DFT results

* LaBi3Ni4O12 (P1, triclinic): r²SCAN+U+rVV10 E_form -1.51 eV atom⁻¹
* CaGe3S4 (Pm, monoclinic): r²SCAN+rVV10 E_form -0.78 eV atom⁻¹
* Hg4Te3S (P-43m, cubic): r²SCAN+rVV10 E_form -0.15 eV atom⁻¹
* CaLu2O4 (Pnma): hybrid DFT (HSE06) E_form -3.44 eV atom⁻¹
* dolomite-type SrSn(BO3)2: DFT (r2SCAN) E_form -2.62 eV atom⁻¹
* Sr2Cu2CoO2S2 (I4/mmm, tetragonal): r²SCAN+rVV10 E_form -1.60 eV atom⁻¹
* AgAl2 (Fm-3m, cubic): DFT (r2SCAN) E_form 0.00 eV atom⁻¹
* IrB3 (P63/mmc, hexagonal): DFT (r2SCAN) E_form -0.02 eV atom⁻¹
* TiAg20Au15 (Pmm2, orthorhombic): DFT (r2SCAN) E_form -0.06 eV atom⁻¹
* alpha-quartz germania (P3221, trigonal): DFT (r2SCAN) E_form -1.76 eV atom⁻¹; vs measured: formation enthalpy = -554.6 kJ/mol (powder, 298 K, fluorine combustion calorimetry)
* Cr3AlC2 (P-6m2, hexagonal): DFT (r2SCAN) E_form -0.02 eV atom⁻¹
* La5TcSn2 (Ibam), no spin: r²SCAN+rVV10 E_form -0.57 eV atom⁻¹
* Ti2VC2 (R-3m, rhombohedral): DFT (r2SCAN) E_form -0.72 eV atom⁻¹
* MnIn17Al18P36 (Pm): DFT (PBEsol) E_form -0.36 eV atom⁻¹
* LiRu3Al4 (Im-3m): DFT (r2SCAN) E_form -0.67 eV atom⁻¹
* NaCrSi2O6 (C2/c): r²SCAN+U E_form -2.83 eV atom⁻¹
* RuGa15Ge4Sb8Te4 (Cm, monoclinic): r²SCAN+rVV10 E_form -0.15 eV atom⁻¹
* Ti2Sn3O10 (Cmm2): DFT (r2SCAN) E_form -2.42 eV atom⁻¹
* Mg16Sn15O45(NO3) (R3, rhombohedral): r²SCANh E_form -2.20 eV atom⁻¹
* MoGeAs (C2/m, monoclinic): DFT (r2SCAN) E_form -0.18 eV atom⁻¹
* barium zinc niobate (P-3m1, trigonal): DFT (r2SCAN) E_form -3.02 eV atom⁻¹
* Ba3ZrRu2O9 (P63/mmc, hexagonal): DFT (r2SCAN) E_form -2.57 eV atom⁻¹
* YTa3N6 (P21/m, monoclinic): DFT (r2SCAN) E_form -1.28 eV atom⁻¹
* TbIrGa3 (Pnma, orthorhombic): DFT (r2SCAN) E_form -0.73 eV atom⁻¹